First-principles data

formula & space group & case & measured & theory & remark & result \\
\hline
Mg2ZrPbO6 & R3 & +2% biaxial strain in the (0001) plane & - & HSE06 hybrid DFT & - & atomic volume 12.0 Å3/atom \\
TaMnSe5 & P21/m & - & - & HSE06 hybrid DFT & not the ground state & density of states N(E) averaged over approximately E$_F$ ± 0.4 eV 0.173 states/eV per atom; near-E$_F$ spin polarization 63.86 %; maximum site-projected spin moment 4.067 μB \\
monoclinic W$_4$BC & P2/c & -0.75% (100) biaxial strain & - & CHGNet 0.3.0 (machine-learned potential) & - & energy relative to the unstrained structure 0.716 meV per atom; half-trace of the in-plane stress tensor (compression negative) -1.136 GPa \\
monoclinic NbPdNi$_2$Si$_4$ & Pm & - & - & HSE06 hybrid DFT & - & density of states N(E) averaged over approximately E$_F$ ± 0.2 eV 0.238 states/eV per atom \\
Sm3S4 & I-43d & - & - & r2SCAN meta-GGA & - & total magnetic moment per atom 2.29 Bohr magnetons per atom \\
LiNbO3-type zinc tin trioxide & R3c & uniaxial strain ∥ [1$\bar{1}$00]: +2.4% & - & r2SCAN meta-GGA & - & atomic volume 11.4 Å3/atom \\
orthorhombic Cd$_2$ZnSSe$_2$ & Cmc2$_1$ & uniaxial strain ∥ [100]: +1.2% & - & vdW-DF-cx & - & m$_h$* (harmonic average over directions) 0.286 m_0 \\
monoclinic InSH & Pm & +2% axial strain along [001] at fixed cross-section & - & r²SCAN+D3(BJ) & - & energy relative to the unstrained structure 1.503 meV per atom; uniaxial stress σ (positive in tension) 1.227 GPa \\
tetragonal LaCdIn$_5$ & P4/mmm & - & - & HSE06 hybrid DFT & without LO-TO splitting & highest Γ-point phonon frequency 152 cm-1 \\
tetragonal Ta$_2$NbMo$_5$ & I4/mmm & - & - & DFT (PBEsol) & - & incompressibility 252 GPa \\
hexagonal zinc monoselenide & - & uniaxial strain ∥ [11$\bar{2}$0]: +3% & unstrained ZnSe (F-43m): electron mass = 0.13 m_e & r2SCAN meta-GGA & - & average electron effective mass 0.13 m_0 \\
tetragonal CaCo$_2$Sn$_2$ & I4/mmm & - & - & AM05 & - & density of states N(E) averaged over approximately E$_F$ ± 0.2 eV 0.676 states/eV per atom \\
trigonal CsCrSO$_6$ & P312 & - & - & DFT-LDA & - & maximum site-projected spin moment 0.988 μB \\
monoclinic PbGe$_3$Si$_{14}$C$_2$ & Pm & - & - & HSE06 hybrid DFT & - & calculated energy gap 0.32 eV \\
tetragonal UCo$_2$Ge$_2$ & I4/mmm & - & band gap = 0 eV (LT, ThCr2Si2 type, a metal, no gap) & r2SCAN meta-GGA & - & calculated energy gap 0.00 eV \\
A7 elemental phosphorus & - & biaxially strained by -3% in the (0001) plane, cell otherwise fixed & unstrained P (yellow, I-43m): refractive index = 2.1168 & DFT-LDA & - & R(589 nm) 64.00 %; n at 589 nm 4.939; extinction coefficient at 589 nm 4.427; n at 193 nm 1.066; extinction coefficient at 193 nm 3.257 \\
orthorhombic Zr$_2$PdSi$_2$ & Immm & - & - & r2SCAN meta-GGA & - & density of states N(E) averaged over approximately E$_F$ ± 0.2 eV 0.570 states/eV per atom; energy difference ΔE with respect to the C2/m phase 12.79 meV per atom \\
tetragonal BaSrMgS$_2$I$_2$ & I4mm & - & - & r2SCAN meta-GGA & - & atomic volume 30.9 Å3/atom \\
tetragonal TiTa$_2$Mo & P4$_2$/mmc & - & - & EAM (force field) & - & atomic volume 17.3 Å3/atom \\
triclinic LiSn$_2$Cl$_5$ & P1 & - & - & HSE06 hybrid DFT & - & average electron effective mass 0.64 m_0 \\
4Hc-TaSe2 & P63mc & -0.5% biaxial strain in the (0001) plane & unstrained TaSe2 (P63mc): volume = 21.75 Å³/atom (diffraction) & rev-vdW-DF2 & - & atomic volume 21.8 Å3/atom \\
keatite (silicon(IV) oxide) & - & uniaxial strain ∥ [001]: +1.5% & unstrained SiO2 (hexagonal): density = 2650 kg/m³, or 2.65 g/cm³ (298 K); unstrained SiO2 (keatite, tetragonal, P41212): a = 7.456, c = 8.604 Å & DFT (PBEsol) & - & a-axis lattice constant 7.510 Å; c-axis length 9.230 Å; mass per unit volume 2.300 g/cm³; average nearest-neighbor distance 1.616 Å; smallest first-neighbour distance of oxygen 1.612 Å; largest O–ligand distance in the first coordination shell 1.624 Å \\
cubic Mg$_2$Y$_6$N & Fm$\bar{3}$m & -0.8% (001) biaxial strain & - & DFT (PBEsol) & - & atomic volume 25.5 Å3/atom \\
tetragonal Ca$_2$VO$_4$ & I$\bar{4}$2d & moments aligned ferromagnetically & - & DFT (PBEsol) & - & total magnetic moment per atom 0.14 Bohr magnetons per atom \\
rhombohedral Cd$_7$ZnSeTe$_7$ & R3m & +2% (0001) biaxial strain & - & r2SCAN meta-GGA & - & strain perpendicular to the (0001) plane -1.544 % \\
IrO2 & Pa-3 & at 5 GPa & IrO2 (tetragonal, P42/mnm) at ambient pressure: density = 11.7 g/cm³ (298 K) & r2SCAN meta-GGA & - & a-axis lattice constant 4.878 Å; mass per unit volume 12.83 g/cm³; average nearest-neighbor distance 1.996 Å; smallest first-neighbour distance of iridium 1.996 Å; largest Ir–ligand distance in the first coordination shell 1.996 Å; volume change -1.469 % \\
orthorhombic Ti$_4$MoGeSi$_2$ & Imm2 & - & - & HSE06 hybrid DFT & - & atomic volume 14.9 Å3/atom \\
trigonal Fe$_2$In & P$\bar{3}$m1 & - & - & r2SCAN meta-GGA & - & mass per unit volume 8.532 g/cm³; average nearest-neighbor distance 2.600 Å; a-axis lattice constant 4.301 Å; c-axis length 2.751 Å; mean distance d$_{avg}$ of the 14 nearest atoms from the In site 2.835 Å \\
Mn4FePtNi4 & P4mm & - & - & OFR2 & - & density of states N(E) averaged over approximately E$_F$ ± 0.2 eV 0.725 states/eV per atom; near-E$_F$ spin polarization -47.80 %; maximum site-projected spin moment 3.580 μB \\
hexagonal CaAgAs & P$\bar{6}$2m & - & volume = 21.32 Å³/atom (diffraction) & SCAN & - & atomic volume 21.1 Å3/atom \\
Pb4CdS4Te & I4/m & - & - & r2SCAN meta-GGA & - & E$_f$ -0.61 eV/atom \\
monoclinic InGa$_5$P$_2$As$_4$ & Pm & -1.2% (001) biaxial strain & - & DFT (PBEsol) & - & average electron effective mass 0.05 m_0 \\